First-principles data

DFT (LDA) gives Pb_P in BaAu2P4 (Fddd) (1 in 16) (remark: doubtful: it includes the strain energy of another functional's geometry) a ΔE_sub of 1.5 eV.
r²SCAN+rVV10 gives Ag_Pt in PtNi3CuAl3 (P4mm) (1 in 4) a ΔE_sub of 1.4 eV.
rVV10 gives Ti2Pt3S5Se5 (P3m1) a near-Fermi-level density of states (DOS, window half-width ≈ 0.4 eV) of 0.339 states/eV per atom.
hybrid DFT (HSE06) predicts that Mn_Fe (next to 3 Fe and 5 Si) in Fe11Si5 (Pm-3m) (1 in 22) (remark: doubtful: it includes the strain energy of another functional's geometry) has a ΔE_sub of 0.5 eV.
hybrid DFT (HSE06) gives Si27PC4 (P1) (middle pair) (remark: doubtful: it includes the strain energy of another functional's geometry) a pair binding energy (negative = bound) of 0.399 eV.
vdW-DF3-opt1 predicts that Zr_Ti in TiCu2 (P6/mmm) (1 in 9) has a near-Fermi-level density of states (DOS, window half-width ≈ 0.4 eV) of 0.688 states/eV per atom.
rVV10 predicts that a 2D sheet of AsP (C2/m) (5 layers) has a cleaving energy of 0.5 J m-2.
MGGAC predicts that the (110) face of InBN2 (I-42d) (7.9 Å film) has an electron affinity (EA) of 3.9 eV.
TASK gives Ti_W× in WTiO4 (P2_1) (24-atom cell) a theoretical largest energy gap near the Fermi level of 2.543 eV and a theoretical ε(lowest unoccupied) − ε(highest occupied) of 0.000 eV.
r²SCAN+rVV10 gives V substituting for Zr in ZrTi2NiSi4 (Pm) (1 in 4) (remark: doubtful: the average over energy may be far from the value at the Fermi level itself, and can even change the other way) a near-Fermi-level density of states (DOS, window half-width ≈ 0.4 eV) of 0.522 states/eV per atom.
DFT (r2SCAN) gives CdCrF6 (R-3) a theoretical largest energy gap near the Fermi level of 1.348 eV and a theoretical ε(lowest unoccupied) − ε(highest occupied) of 0.708 eV.
DFT (PBEsol) gives SrMg2Sn2 (P4/nmm) a near-Fermi-level density of states (DOS, window half-width ≈ 0.2 eV) of 0.183 states/eV per atom.
hybrid DFT (HSE06) gives the (10-10) face of Zr3FeAl3Si2 (P-62m) (22.8 Å film) a WF of 3.6 eV.
DFT (PBEsol) predicts that Ti_Nb× in TiNbRu2 (P4/mmm) (32-atom cell) has a near-Fermi-level density of states (DOS, window half-width ≈ 0.4 eV) of 0.723 states/eV per atom.
hybrid DFT (HSE06) predicts that the (010) face of IrPdSi2 (Pmc2_1) (12.1 Å film) has a theoretical bandgap energy of 0.0 eV.
optB86b-vdW gives the (11-20) face of KZnSb (P-6m2) (11.2 Å film) (remark: doubtful: it includes the strain energy of another functional's geometry) a surface energy of 0.5 J m-2.
DFT (PBEsol) predicts that YInSe3 (R3c) has a single-crystal elastic constant C13 of 47.44 GPa, a single-crystal elastic constant C33 of 75.59 GPa, a single-crystal elastic constant C44 of 13.56 GPa, a Poisson's ratio (Voigt–Reuss–Hill average) of 0.387, a longitudinal sound speed in the polycrystalline material of 3.895 km/s and a transverse wave speed cT in a polycrystalline solid of 1.672 km/s.
MACE-MPA-0 (machine-learned potential) gives quartz (silica) (P3_221) a single-crystal elastic constant C44 of 52.22 GPa, a Poisson's ratio (Voigt–Reuss–Hill average) of 0.067, a longitudinal sound speed in the polycrystalline material of 6.059 km/s, a transverse wave speed cT in a polycrystalline solid of 4.128 km/s and a Debye temperature from elastic constants of 564.4 K. Experimentally, SiO2 (P3221) has a C44 of 58 GPa (α quartz, single crystal), a Poisson's ratio of 0.084 (low quartz, 296 K), a longitudinal speed of sound of 6000 m/s (quartz, average over directions), a transverse speed of sound of 4.09 km/s (295 K, Voigt-Reuss-Hill average of measured elastic constants) and a Debye temperature of 586 K (quartz, single crystal).
rVV10 gives V_S× (site 2 of 9) in Hf3Zr2S9Se (P3m1) (45-atom cell, from the pure elements) a defect formation enthalpy ΔHf of 3.6 eV.
DFT (PBEsol) gives CuAg3Cd2Ge2S2Te6 (P1) an enthalpy of formation of -0.2 eV atom⁻¹.
DFT (PBEsol) gives Cu_Co in CoAlSi (F-43m) (1 in 8) a ΔE_sub of 0.5 eV.
DFT (r2SCAN) predicts that the (110) surface of ScPdCuSn (F-43m) (6.8 Å film) has a WF of 4.2 eV.
DFT (r2SCAN) gives Sb_Se (site 1 of 8) in a sheet of Hf3Ti2Se8Te2 (1 in 16) a WF of 5.5 eV.
GAM gives a 2D sheet of PtOF2 (Pca2_1) (1 layer) (remark: doubtful: it includes the strain energy of another functional's geometry) an enthalpy of formation of -0.8 eV atom⁻¹.
DFT (PBEsol) gives In_Ga (4-fold site) in Sr2Zn4Ga3Ge (C222) (1 in 9) a near-Fermi-level density of states (DOS, window half-width ≈ 0.4 eV) of 0.353 states/eV per atom.
r²SCAN+SOC predicts that ZrRuAl (Cmcm) (remark: doubtful: it includes the strain energy of another functional's geometry) has an enthalpy of formation of -0.7 eV atom⁻¹.
BEEF-vdW gives Nb_Mo in alpha-molybdenum diboride (12.5% Nb) a near-Fermi-level density of states (DOS, window half-width ≈ 0.4 eV) of 0.493 states/eV per atom.
hybrid DFT (HSE06) predicts that Sr4Ni2Pt6Si3Ge5 (Fmm2) has an enthalpy of formation of -0.8 eV atom⁻¹.
HISS predicts that the (110) surface of LiGaO2 (I-42d) (6.3 Å film) has an electron affinity (EA) of 2.7 eV.
DFT (LDA) gives Y4Co4InGa (C2) a near-Fermi-level density of states (DOS, window half-width ≈ 0.4 eV) of 0.913 states/eV per atom, a DOS spin polarization near EF of -3.58 % and a maximum local spin moment of 0.156 μ_B.
DFT (r2SCAN) gives the (010) face of manganese tetraboride (Pnnm) (13.3 Å film) (remark: doubtful) a WF of 5.7 eV.
MACE-MPA-0 (machine-learned potential) predicts that Ag2Ga2SeTe3 (C2) has a Voigt–Reuss–Hill shear modulus of 14.67 GPa, a VRH-averaged elastic modulus E of 39.07 GPa, a Poisson's ratio (Voigt–Reuss–Hill average) of 0.331, a longitudinal sound speed in the polycrystalline material of 3.219 km/s, a transverse wave speed cT in a polycrystalline solid of 1.617 km/s and a Debye temperature from elastic constants of 173.3 K.